Simulation summary

Li3SbNi2O6 in C2/c, biaxially strained by +0.75% in the (100) plane / DFT-PBE / largest spin moment on one atom: 1.535 μB / energy relative to the unstrained cell: 0.800 meV/atom / mean in-plane stress, positive in tension: 2.039 GPa; vs observed: unstrained Li3SbNi2O6 (C2/m): ordered moment 1.62 μB (for Ni, low-temperature neutron powder diffraction)
Ba2NdSbO6 in R-3 / DFT-PBEsol / net magnetic moment: 0.3 μB/atom
InB2P3 in P3m1, external pressure of 8 GPa / DFT-PBE / density: 4.431 g/cm³ / mean distance to the nearest neighbour: 2.028 Å / mean distance from the B site to its 4 nearest neighbours: 1.911 Å
Si-XII, +1% [0001] uniaxial strain / PET-OMAD-S (machine-learned potential) / lowest optical phonon at the zone centre (negative if imaginary): 95.02 cm⁻¹